Simulation summary

When Li (Fm-3m) is measured, the volume is 21.35 Å³/atom (diffraction). When fcc lithium metal is calculated with PBEsol, the average volume per atom is 20.0 Å^3/atom. When a sheet of ZnCl$_2$ (zinc dichloride) is calculated with LDA, the electron affinity χ is 3.09 eV. We ran HSE06 on CdSb$_2$ in I4$_1$22 and found that its theoretical minimum direct band gap is 0.687 eV. We ran r2SCAN on C$_6$HfTa$_6$V$_2$ in Immm and found that its distance from Hf to its farthest first-shell neighbor is 2.210 Å.